Calculations on hexagonal KMo₃Te₃ [No. 176] with r2SCAN (remark: doubtful: two programs disagree under PBEsol) yield a volume of 27.4 Å³/atom.
With PBEsol, we obtain for Zr3Ir2NiZnAl2 [Amm2] a volume of 16.4 Å³/atom.
Calculations on monoclinic La₃Al₄GaSnO₁₄ [No. 5] with MACE-MPA-0 (machine-learned potential) yield a volume of 13.2 Å³/atom.
Calculations on monoclinic Pd₈Zn₂Sb [No. 12] with PET-OMat-S (machine-learned potential) yield a volume of 15.6 Å³/atom.
With EAM (force field), we obtain for MoNi3 [Pmmn] (remark: doubtful: it relaxed to a cell whose proportions differ from the given one's by over 8%) a volume of 12.0 Å³/atom. Experimentally, it has a volume of 11.90 Å³/atom (diffraction).
Calculations on orthorhombic HfZr₅Si₃ [No. 38] with PET-MAD-S 1.6 (machine-learned potential) yield a volume of 19.7 Å³/atom.
With SevenNet-0 (machine-learned potential), we obtain for cubic BaPdGa [No. 198] a volume of 27.7 Å³/atom.
Calculations on orthorhombic Sr₂Au₂Sb [No. 71] with r²SCAN+SOC yield a volume of 27.4 Å³/atom.
With PBEsol, we obtain for HfTa5Mo6 [Immm] a volume of 16.5 Å³/atom.
With HSEsol, we obtain for Y4InSe2S [I4/mmm] a volume of 23.9 Å³/atom.
With PBEsol, we obtain for cubic BaSrSi [No. 216] a volume of 38.5 Å³/atom.
Calculations on cubic NiSeS [No. 198] with PBEsol yield a volume of 15.2 Å³/atom.
Calculations on monoclinic Ag₄Cu₃ [No. 12] with MACE-MPA-0 (machine-learned potential) yield a volume of 15.5 Å³/atom.
Calculations on orthorhombic KHS [No. 63] with HSE06 yield a volume of 23.3 Å³/atom.
Calculations on tetragonal LaAgOSe [No. 129] with LDA yield a volume of 18.8 Å³/atom.
Calculations on orthorhombic Ti₅Si₂N₃ [No. 71] with HSE06 yield a volume of 12.0 Å³/atom.